Simulation summary

Compound & Symmetry & Case & Functional & Remark & Result & experimental value \\
\hline
Pt2CuAg & P4/mmm & - & EAM (force field) & - & arithmetic mean of the Voigt and Reuss shear moduli 66.40 GPa; isotropic Young's modulus in the Voigt–Reuss–Hill (VRH) scheme 180.6 GPa; C11 264.1 GPa; C12 186.4 GPa; C13 188.1 GPa; C33 280.5 GPa & - \\
zincblende gallium antimonide & F-43m, no. 216 & - & DFT-PBEsol & - & K$_0$ 51 GPa & bulk modulus 57 GPa (zincblende) \\
cubic NbW$_3$ & Pm-3m, no. 221 & - & PET-OMat-S (machine-learned potential) & without LO-TO splitting & highest Γ-point phonon frequency 228 cm-1 & - \\
wurtzite indium phosphide & - & - & PET-OMAD-S (machine-learned potential) & - & cell volume per atom 25.4 Å³ per atom & InP (F-43m): volume 25.41 Å³/atom (diffraction) \\
D022 niobium trialuminide & - & - & DFT-r2SCAN & - & ρ$_{0λ}$ along c 66.49 10⁻¹⁶ Ω m² & - \\
CaIrSi3 & I4mm & - & AM05 & - & density of states N(E) averaged over approximately E$_F$ ± 0.2 eV 0.375 states/eV per atom & - \\
rock-salt LaS & Fm-3m & -1% biaxial strain in the (001) plane & optB88-vdW & - & cell volume per atom 25.2 Å³ per atom & unstrained LaS (Fm-3m): volume 24.24 Å³/atom (diffraction) \\
cubic ordered Li$_2$Te$_{0.25}$S$_{0.75}$ & Pm-3m, no. 221 & - & DFT-PBEsol & - & cell volume per atom 16.8 Å³ per atom & - \\
Nb2AlC MAX phase & P63/mmc & - & DFT-r2SCAN & - & cell volume per atom 14.5 Å³ per atom & - \\
hexagonal AgIn$_3$ & P-6m2, no. 187 & - & PET-OMat-S (machine-learned potential) & - & formation energy 0.02 eV per atom & - \\
half-Heusler TiCoSb & F-43m & +1.2% biaxial strain in the (001) plane & GW (G0W0@PBE) & - & computed band gap 1.38 eV & - \\
trigonal CaGaGeH & P3m1, no. 156 & - & DFT-PBEsol & - & cell volume per atom 17.0 Å³ per atom & volume 17.90 Å³/atom (diffraction) \\